DFT results

[the study of adsorption in HSE06 (starting from r²SCAN's structures)] hexagonal LiCl(10-10) surface (P63mc): hydrogen adsorption energy calculated with the HSE06 hybrid functional = 2.28 eV
[r2SCAN meta-GGA] B20 RhGe (P213), (110) surface: surface energy per unit area = 1.2 J m⁻²
[r²SCANh] rhombohedral HgCd2O3 (R-3m): volume per atom = 15 Å³/atom
[r²SCAN+rVV10] rhombohedral Sc2GeSe(10-17) surface (R-3m): surface energy per unit area = 1.1 J m⁻²
[r²SCAN+rVV10] triclinic PtICl (P-1): formation enthalpy = -0.4 eV/atom
[r2SCAN meta-GGA] orthorhombic SrZrF6 (Cmme): volume per atom = 14 Å³/atom
[r²SCAN+rVV10] rhombohedral CdSn2As2 (R-3m): ρ_calc = 6.85 g/cm^3, cohesive energy per atom = 2.98 eV/atom, total density of states (TDOS) at EF = 0.26 per eV per atom
[r2SCAN meta-GGA] trigonal Pd25Ge9 (P-3): mean formation energy of a set of vacancies = 0.13 eV
[r2SCAN meta-GGA] tetragonal NiZnAl4 (I4/mcm): magnetic moment = 0.0 μ_B/atom
[r2SCAN meta-GGA] Zr6ZnGa (Fm-3m): volume per atom = 20 Å³/atom
[r2SCAN meta-GGA] tetragonal CuAuSn(114) surface (I4/mmm): surface energy per unit area = 0.9 J m⁻²
[the study of doping limits (r²SCAN, against HSE06's band edges)] monoclinic ZnSiAsP (Cc): p-type pinning level E_pin − E_VBM = -0.20 eV, n-type Fermi-level pinning position below the conduction band edge = 0.208 eV
[r2SCAN meta-GGA] trigonal Sc2CoCuSn2 (P3m1): volume per atom = 19 Å³/atom
[HSE06 hybrid DFT] Hg3ZnTe4 (I-42m): computed minimum vertical gap between the valence and conduction bands = 0.47 eV
[HSE06 hybrid DFT] B8 MgTe: computed minimum vertical gap between the valence and conduction bands = 2.82 eV [lab value: MgTe (F-43m): band gap 3.5 eV (quoted in the Experimental column of Table 1)]
[r2SCAN meta-GGA] Zr2Al3C4 (P63/mmc), (0001) surface (remark: on the Al side of (0001), next to Al, C and Zr): r2SCAN energy of N2 fragments coadsorbed on neighboring sites = 0.10 eV
[r2SCAN meta-GGA] orthorhombic NiCuAl(001) surface (Cmcm), no spin: workfunction = 4.8 eV
[r2SCAN meta-GGA] Tb4FeGa6Ge6 (Im-3m) (remark: 4f moments left out): maximum atomic magnetic moment μ_max = 2.37 μB, magnetization = 0.00 T, absolute DOS spin polarization at EF = 0.00 %, lowest energy among non-FM spin configurations, referenced to FM = -127 meV per magnetic atom
[r2SCAN meta-GGA] monoclinic HfSi2O6(11-1) surface (C2/c): ionization energy (IE) calculated with a semilocal XC functional = 8.72 eV, electron affinity χ from a semilocal functional = 2.50 eV
[HSE06 hybrid DFT] orthorhombic GdBiSe3 (Pnma): computed minimum vertical gap between the valence and conduction bands = 2.04 eV, computed Eg^SOC = 1.32 eV
[r2SCAN meta-GGA] tetragonal MnFeAl (P4/nmm): shear modulus of elasticity = 58 GPa, modulus of elasticity = 147 GPa
[r2SCAN meta-GGA] Ni2Co3O8 (C2/m): ρ_calc = 5.85 g/cm^3, energy above the lowest-energy combination of other phases = 27 meV atom⁻¹, cohesive energy per atom = 4.71 eV/atom, total density of states (TDOS) at EF = 0.19 per eV per atom
[r2SCAN meta-GGA] GdC2 (I4/mmm): proportion of the equilibrium crystal habit covered by {001} faces = 25.9 %
[DFT (PBEsol)] hexagonal LiYGe (P-62m): mean formation energy of a set of vacancies = 2.08 eV
[r2SCAN meta-GGA] distorted inverse spinel LiCuVO4(001) surface: r2SCAN-calculated energy of nondissociative adsorption of H2 = -0.12 eV
[r2SCAN meta-GGA] monoclinic CaGa4O7 (C2/c): surface V_O formation energy = 3.21 eV
[r²SCAN+rVV10] Hg3BeSe4 (I-42m), (001) surface: electron affinity χ from a semilocal functional = 4.97 eV, ionization energy (IE) calculated with a semilocal XC functional = 5.34 eV
[optB86b-vdW] SbS2 (C2/m): magnetic moment = 0.0 μ_B/atom
[r²SCAN+rVV10] cubic K4GeSe4 (P-43n): formation enthalpy = -1.2 eV/atom
[r2SCAN meta-GGA] orthorhombic Al2Mo3O12: ρ_calc = 3.42 g/cm^3, energy above the lowest-energy combination of other phases = -28 meV atom⁻¹, cohesive energy per atom = 5.88 eV/atom
[r²SCAN+U] triclinic Ba8SrCa7Mo8F56(01-1) surface (P1): surface energy per unit area = 0.5 J m⁻²
[optB86b-vdW] triclinic AsTeSe2 (P1): magnetic moment = 0.0 μ_B/atom